Computed values

tetradymite-type Sb2Te2Se by r2SCAN+rVV10 -> shear modulus 20 GPa, Young's modulus 49 GPa
La2PdS5 (#55) by r2SCAN+rVV10 -> computed band gap 0.00 eV
ordered Sn0.5Ge0.5Se0.5S0.5(100) (#11) by r2SCAN+rVV10 -> surface energy 0.23 J/m²
Ni2FeSbO6 (#146) by r2SCAN+U -> largest atomic moment 3.97 μB, magnetisation 0.00 T, lead of parallel spins over the best other order -29 meV per magnetic atom
triplite-type lithium iron fluorosulfate by r2SCANh -> computed band gap 3.21 eV
OsSbSe (#4) by G0W0 with spin-orbit coupling -> computed band gap 1.25 eV
ScIrSbTe5 (#11) by r2SCAN -> energy of formation -0.59 eV per atom
SrYAlTiO6 (#4) by r2SCAN -> volume 11.0 Å³ per atom
(H3O)2KV3(HF)6F18 (#148) by HSE06 -> volume 14.5 Å³ per atom
SrNb (#129) by r2SCAN -> net moment 0.00 μB per atom
Ag2TaXeF11 (#8) by r2SCAN+rVV10 -> largest atomic moment 0.31 μB, magnetisation 0.00 T, lead of parallel spins over the best other order -13 meV per magnetic atom
Cr8B (#63) by r2SCAN -> net moment 0.00 μB per atom
Sc2Te2S (#12) by r2SCAN+rVV10 -> energy of formation -1.68 eV per atom
rutile-type manganese(II) fluoride by HSE06 -> volume 13.2 Å³ per atom [experimental value: volume 13.10 Å³/atom (diffraction)]
Co2BeSi (#225) by r2SCAN -> volume 9.4 Å³ per atom
TaRh3Ge3 (Pnma) by r2SCAN -> density 10.91 g/cm³, energy above competing phases 68 meV/atom, cohesive energy 5.65 eV/atom, states at Fermi level 0.35 per eV per atom